Calculations on SeO<sub>2</sub> [P4<sub>1</sub>2<sub>1</sub>2, tetragonal] with DFT-PBEsol yield an orientationally averaged electronic relative permittivity ε<sub>r</sub>,∞ of 5.397, a static refractive index n(0) averaged over directions of 2.323 and a birefringence n<sub>∥</sub> − n<sub>⊥</sub> relative to the optic axis of 0.125. Measurements on SeO2 (P42/mbc) find a refractive index of 1.76 (at 589 nm) and a size of the birefringence of 0.03 (at 589 nm).

Calculations on 10H-SiC [P3m1, trigonal] (+1.2% biaxial strain in the (0001) plane) with DFT (r2SCAN) yield an orientationally averaged electronic relative permittivity ε<sub>r</sub>,∞ of 6.667. In experiments on unstrained SiC (phase not stated), the electronic permittivity is 6.7 (approximate).

Calculations on chalcopyrite MgSiP<sub>2</sub> [I-42d, tetragonal] (+1.5% biaxial strain in the (001) plane) with DFT-PBE (remark: doubtful) yield an orientationally averaged electronic relative permittivity ε<sub>r</sub>,∞ of 8.667 and a static refractive index n(0) averaged over directions of 2.944. When unstrained MgSiP2 (I-42d) is measured, the electronic permittivity is 7.622 (single crystal, along c, ellipsometry).

With DFT (r2SCAN), we obtain for TiSiC<sub>2</sub> [P3m1, trigonal] (-1% uniaxial strain along [0001]) an orientationally averaged electronic relative permittivity ε<sub>r</sub>,∞ of 11.22 and a static refractive index n(0) averaged over directions of 3.349.

Calculations on Li2HfN2 [P-3m1] with DFT (LDA) yield an orientationally averaged electronic relative permittivity ε<sub>r</sub>,∞ of 7.143, a static refractive index n(0) averaged over directions of 2.673 and a birefringence n<sub>∥</sub> − n<sub>⊥</sub> relative to the optic axis of -0.553.

With PBE+D3(BJ), we obtain for BeBrF [Ima2] an orientationally averaged electronic relative permittivity ε<sub>r</sub>,∞ of 2.374 and a static refractive index n(0) averaged over directions of 1.541.

With DFT-PBE, we obtain for Hf<sub>3</sub>Ge<sub>3</sub>N<sub>8</sub> [R3, rhombohedral] (remark: doubtful) an orientationally averaged electronic relative permittivity ε<sub>r</sub>,∞ of 6.766 and a static refractive index n(0) averaged over directions of 2.601.

With PBE+D2, we obtain for wurtzite AlP an orientationally averaged electronic relative permittivity ε<sub>r</sub>,∞ of 8.193. As measured, AlP (zinc-blende, F-43m) has an electronic permittivity of 7.5.